{"compound": "orthorhombic intermetallic Th2Ni2In", "space_group": "Cmmm, orthorhombic", "method": "DFT (r2SCAN)", "total magnetic moment per atom [μ_B/atom]": 0.00}
{"compound": "α-LiGaO2", "method": "DFT (r2SCAN)", "calculated E_gap [eV]": 4.88, "experiment": "LiGaO2 (Pna21): band gap = 5.6 eV (powder, optical band gap)"}
{"compound": "rhombohedral Bi8Mo7Se12S14", "space_group": "R3, rhombohedral", "method": "r2SCAN+rVV10", "formation energy from the elements [eV/atom]": -0.71}
{"compound": "tetragonal Ba2ZrSe2S2", "space_group": "I4/mmm, tetragonal", "method": "DFT (r2SCAN)", "formation energy from the elements [eV/atom]": -2.20}
{"compound": "tetragonal thallium copper sulfide (TlCu4S3)", "space_group": "P4/mmm, tetragonal", "method": "DFT (r2SCAN)", "formation energy from the elements [eV/atom]": -0.31}
{"compound": "triclinic Zn2FeRu(P2O7)2", "space_group": "P-1, triclinic", "method": "hybrid DFT (HSE06)", "calculated E_gap [eV]": 2.82}
{"compound": "orthorhombic LaAgPd5ThS8", "space_group": "Pmm2, orthorhombic", "method": "DFT (PBEsol)", "total magnetic moment per atom [μ_B/atom]": 0.00}
{"compound": "orthorhombic nickel aluminum silicide (Ni3Al2Si3)", "space_group": "Pmmn, orthorhombic", "system": "(101)-oriented surface, no spin", "method": "DFT (r2SCAN)", "electron work function [eV]": 4.91}
{"compound": "monoclinic K2Ag8MnAl5F28", "space_group": "P2/m, monoclinic", "method": "r2SCAN+rVV10", "remark": "the magnetic order is undecided", "total magnetic moment per atom [μ_B/atom]": 0.09}
{"compound": "Cs2CaZrO4", "space_group": "Pbcm", "system": "no spin", "method": "r2SCAN+rVV10", "formation energy from the elements [eV/atom]": -2.79}
{"compound": "hexagonal aluminum chromium oxide (AlCrO3)", "space_group": "P6_3/mmc, hexagonal", "method": "hybrid DFT (HSE06)", "calculated E_gap [eV]": 5.05}
{"compound": "Y2AcSeS3", "space_group": "Cmcm", "system": "(131) surface", "method": "DFT (r2SCAN)", "surface formation energy [J/m^2]": 0.72}